Simulation summary

| compound | symmetry | system | theory | remark | result | observed |
|---|---|---|---|---|---|---|
| MoRu2Si | P4/mmm, #123 | - | rev-vdW-DF2 | doubtful: it includes the strain energy of another functional's geometry | E_form -0.3 eV/atom | - |
| wurtzite GaN | P63mc | +2% biaxial strain in the (10-10) plane | Tersoff (force field) | - | mean atomic volume 12 Å^3/atom | unstrained GaN (P63mc): volume = 11.52 Å³/atom (diffraction) |
| YSc2In2N5 | Cm, #8 | - | DD-PBE0 | - | calculated band gap 2.0 eV | - |
| Cu2Ag3 | Immm, #71 | - | HSE06 | - | DOS within ~0.2 eV of EF 0.214 states/eV per atom | - |
| Mg3ZnO4 | Cmmm, #65 | P = 8 GPa | PET-MAD-S 1.6 (machine-learned potential) | - | mean atomic volume 9 Å^3/atom | - |
| ZrCoNiSi2 | I-4m2 | +2% uniaxial strain along [001] | PBEsol | without LO-TO splitting | highest Γ-point phonon frequency 498 cm^-1 | - |
| Ca2AlBiO6 | I4/m | - | HSE06 | - | E_form -2.3 eV/atom | - |
| ZrRuRhZn | Pmmm | - | SG4 | - | E_form -0.5 eV/atom | - |
| EuOH | R-3m, #166 | - | r2SCAN | - | largest local spin magnetic moment μ_spin 6.081 μB | - |
| NaAlO2 | I-42d, #122 | - | HSE06 | without LO-TO splitting | highest Γ-point phonon frequency 810 cm^-1 | - |
| CsCl-type RhIn | - | -2% (001) biaxial strain | r2SCAN+rVV10 | - | mean atomic volume 16 Å^3/atom | unstrained RhIn (Pm-3m): volume = 16.32 Å³/atom (diffraction) |
| Hf2RuAl3 | R-3m, #166 | - | N12 | - | DOS within ~0.2 eV of EF 0.834 states/eV per atom | - |